Calculated properties

- AlSrSiN₃ in P2₁, No. 4, carbon substitutional on nitrogen (next to 1 Al and 2 Si), substitution level 1/24: GGA-PBEsol M_tot per cell 1 μB, maximum local spin moment 0.347 μB
- Hg₂MgTe₃ in Cc, No. 9: r²SCAN me* 0.06 m₀
- LiYCu2P2 in P-3m1, (10-10) surface, 6.8 Å film: BEEF-vdW mean density of states in a window of roughly ±0.2 eV centred on EF 0.153 states/eV per atom
- Na₂GeSe₃ in P2₁/c, No. 14: HSE lattice parameter a 7.196 Å, b lattice parameter 16.33 Å, cell parameter along the c axis 6.090 Å [experiment: a = 7.097, b = 16.068, c = 6.073 Å (X-ray diffraction, on the paper's own axes)]